Calculated properties

Experimentally, Sb2Te3 (R-3m) has a volume of 31.97 Å³/atom (302 K, diffraction). Within PBE, tellurantimony (antimony telluride) is found to have a volume of 34 Å³/atom.